Calculated properties

HSE06 predicts that LiGe3SbTe5 in Cm has a calculated least direct gap of 1.00 eV and a calculated band gap with spin-orbit coupling of 0.62 eV. When MgMoO4 (C2/m) is measured, the optical gap is 4.97 eV (the energy at which the edge's Urbach tails converge, from 100 to 500 K, by optical absorption, on a single crystal). HSE06 gives wolframite-type MgMoO4 in P2/c a calculated least direct gap of 3.94 eV and a calculated band gap with spin-orbit coupling of 3.94 eV. HSE06 gives SrLa2O4 in Pnma, orthorhombic a calculated least direct gap of 4.85 eV, a density of 6.08 g/cm³ and an energy above competing phases of 59 meV/atom. r2SCAN gives PrLuO3 perovskite (remark: 4f levels left out) a calculated least direct gap of 5.01 eV. HSE06 gives RbTl(SO4)2 in R32, rhombohedral a calculated least direct gap of 3.95 eV. HSE06+D3 predicts that HfSeS in P3m1, trigonal has a calculated least direct gap of 2.41 eV, a density of 7.13 g/cm³ and an energy above competing phases of 2 meV/atom. HSE06 predicts that CdInAsS in R3m, rhombohedral has a calculated least direct gap of 0.92 eV. HSE06 gives In2SnO5 in I41/amd, tetragonal a calculated least direct gap of 2.31 eV.